Q: What does HSE06@PBE give for LiMgAs (space group F-43m) (uniaxially strained by +0.75% along [001])?
A: The calculated min. direct gap is 2.312 eV.

Q: What does MACE-MPA-0 (machine-learned potential) give for Li2TaSbN4 (space group C2/m) (remark: without LO-TO splitting)?
A: The maximum zone-center phonon frequency (no LO-TO splitting) is 604 cm-1.

Q: What does DFT (PBEsol) give for ZrNbCN (space group R3m) (under uniaxial strain of +3% in the [11-20] direction, other dimensions fixed)?
A: The average nearest-neighbor distance is 2.236 Å, the minimum first-shell coordination distance d_min of Nb is 2.210 Å and the longest Nb bond length in the first coordination shell is 2.294 Å.

Q: What does RPBE give for Cd3HgZn2S6 (space group Cm) (uniaxially strained by -1.2% along [100])?
A: The calculated min. direct gap is 1.327 eV.

Task: estimate the r2SCAN meta-GGA result for Si3C (space group P-4m2) (+2.4% biaxial strain in the (001) plane).
Answer: ε_zz (z normal to the (001) plane) -1.512 %

Q: What does DFT-LDA give for Cu2YGaS4 (space group I-4)?
A: The lowest zone-centre optic mode frequency (negative when imaginary) is 58.83 cm-1.

Task: estimate the DFT (PBE) result for a 2D sheet of gallium(II) telluride.
Answer: ionization potential (IP) 5.30 eV

Q: What does DFT (PBE) give for IrSn4 (space group Ccce) (-1.5% (001) biaxial strain) (remark: doubtful)?
A: The electronic density of states near the Fermi level (within about 0.2 eV) is 0.431 states/eV per atom.

Q: What does DFT (PBE) give for TiPdAgIn (space group F-43m) (at 4 GPa)?
A: The mean atomic volume is 17.1 Å³ per atom.

Q: What does PET-MAD-S 1.6 (machine-learned potential) give for hafnium mononitride (space group P6_3/mmc)?
A: The mean atomic volume is 12.0 Å³ per atom.
When HfN (Fm-3m) is measured, the volume is 11.53 Å³/atom (diffraction).

Task: estimate the GFN1-xTB (tight binding) result for a 2D sheet of PtZrSSe3 (biaxially strained in plane by -1.5%).
Answer: E_strain 3.024 meV atom⁻¹ and average in-plane stress σ_2D (+ tensile, − compressive) -0.870 N/m

Q: What does PBE+U give for Pr3CdC (space group Pm-3m)?
A: The mean atomic volume is 27.4 Å³ per atom.